sodium antimony disulfide (R-3m, #166) by HSE06 hybrid DFT → calculated band gap 1.54 eV [experimental value: NaSbS2 (C2/c): optical gap 1.73 eV (at room temperature, by diffuse reflectance, on a powder)]
Zn3BeSe4 (P-43m, #215) by r2SCAN+rVV10 → lowest optical vibration at Γ 73 cm⁻¹, highest vibration at Γ, with the longitudinal shift 477 cm⁻¹, polar coupling factor 1/ε∞ − 1/ε0 0.0500
Rb2AgTaS4 (Fddd, #70) by DD-r2SCANH with spin-orbit coupling → calculated band gap 4.45 eV
Tl2BeSiTe4 (I-42m) by HSE06 hybrid DFT → calculated least direct gap 0.81 eV
wulfenite (PbMoO4) (I41/a) by r2SCAN meta-GGA → mean energy of the longitudinal polar phonons 37 meV
potassium hexafluorogermanate (P-3m1, #164) by r2SCAN meta-GGA → electronic permittivity 2.06
bismuth scandate (R3c, #161) by HSE06 hybrid DFT → calculated least direct gap 4.36 eV
AgMg2InS4 (Pmn21), temperature: 300, bands: hse06, carriers: holes, doping: 19 by strained cells' levels (r2SCAN, without spin-orbit coupling) → holes' deformation potential 1.5 eV
chalcopyrite BeSnAs2, gap: HSE06, wavelength: 1550, thickness: 500 by r2SCAN with independent particles and HSE06's gap → spread of the onset of absorption between polarisations 0.11 eV, absorption coefficient at 1550 nm 0.00 per μm, limiting solar efficiency of a film 500 nm thick 18.4 %, electronic permittivity by independent particles 10.88
CuBe2GaTe4 (I-42m, #121) by HSE06 hybrid DFT → electronic permittivity 7.97, lowest optical vibration at Γ 78 cm⁻¹, highest vibration at Γ, with the longitudinal shift 488 cm⁻¹
K4BeBi2 (R-3m, #166) by DD-RSH-CAM with spin-orbit coupling → calculated band gap 1.14 eV
LuPt2Si (Pnma), (100) surface by r2SCAN meta-GGA → surface energy 1.71 J/m²
LiZnSb (F-43m), (331) surface by r2SCAN+rVV10 → surface energy 0.56 J/m²
omeiite (OsAs2) (Pnnm, #58) by Boltzmann equation in PBEsol → mean lattice thermal conductivity at 300 K by the Boltzmann equation in PBEsol 31.31 W/(m K)
δ-potassium hexafluoroaluminate by r2SCAN meta-GGA → net moment 0.00 μB per atom
trigonal rubidium hexafluorogermanate by r2SCAN+rVV10 → lowest optical vibration at Γ 79 cm⁻¹, highest vibration at Γ, with the longitudinal shift 640 cm⁻¹